First-principles data

Within HSE, HeAlF3 [P-62m, No. 189] is found to have a computed band gap of 10.87 eV. Cs3NiSiO5 [P1, No. 1] was studied in r2SCAN+U, where its computed band gap equals 1.65 eV. Ag3Au3Sb2S6 [P1, No. 1] was studied in HSE, where its computed band gap equals 1.61 eV. CaCl2 [P-3m1] was studied in HSE, where its computed band gap equals 6.71 eV. Measurements on CaCl2 (Pnnm) find a band gap of 10.5 eV (single crystal, XPS and quantum yield). Na4AgAuP2 [C2/m] was studied in HSEsol, where its computed band gap equals 0.92 eV. Ag3F8 [P-1, No. 2] was studied in HSE, where its computed band gap equals 2.26 eV. LiCuTe [P4/nmm, No. 129] was studied in HSE, where its computed band gap equals 2.04 eV. CoO2 [Pa-3, No. 205] was studied in r²SCAN, where its computed band gap equals 0.00 eV. Within HSE, alpha-Cs3Sb2Cl9 [P-3m1, No. 164] is found to have a computed band gap of 2.90 eV. Measurements on it find an optical gap of 2.86 eV (295 K, UV-vis absorption). Rb2PtAs2S6 [P-3, No. 147] was studied in HSE, where its computed band gap equals 1.63 eV. Within HSE, LiTl2LuF6 [P63mc] is found to have a computed band gap of 5.94 eV. MgNi7H4 [I4/mmm, No. 139] was studied in GGA-PBE, where its computed band gap equals 0.00 eV. LiSr2AuP2 [P-6m2] was studied in HSE, where its computed band gap equals 0.00 eV. Within r2SCAN+rVV10, KSi2O4Br [C2/m] is found to have a computed band gap of 3.70 eV. Cs2Si2Se5 [I-42m, No. 121] was studied in HSEsol, where its computed band gap equals 3.14 eV. LiBeN [I-4, No. 82] was studied in HSE, where its computed band gap equals 3.99 eV.